Simulation summary

Task: estimate the PBEsol+D3 result for GaPO4 [I-4] (+0.5% uniaxial strain along [110]).
Answer: cell volume per atom 13.5 Å3/atom
Measurements on unstrained GaPO4 (P3121) find a volume of 12.60 Å³/atom (173 K, diffraction).

Q: What does r2SCAN+rVV10 give for orthorhombic PdFrH [Cmcm]?
A: The cell volume per atom is 26.5 Å3/atom.

Q: What does optB86b-vdW give for orthorhombic Nb2TiC2 [Immm]?
A: The cell volume per atom is 12.9 Å3/atom.

Q: What does LAK give for cubic RhTa3 [Pm-3n]?
A: The cell volume per atom is 17.7 Å3/atom.

Q: What does GGA-PBEsol give for Cu2In [Cmcm] (at 2 GPa)?
A: The cell volume per atom is 14.4 Å3/atom.

Task: estimate the GGA-PBEsol result for GaAl2P3 [Imm2].
Answer: cell volume per atom 20.3 Å3/atom

Q: What does OFR2 give for tetragonal Al7AuBa2 [P-4m2]?
A: The cell volume per atom is 22.8 Å3/atom.

Q: What does r²SCAN give for chalcopyrite CdGeAs2 (+1.5% uniaxial strain parallel to [110])?
A: The cell volume per atom is 25.4 Å3/atom.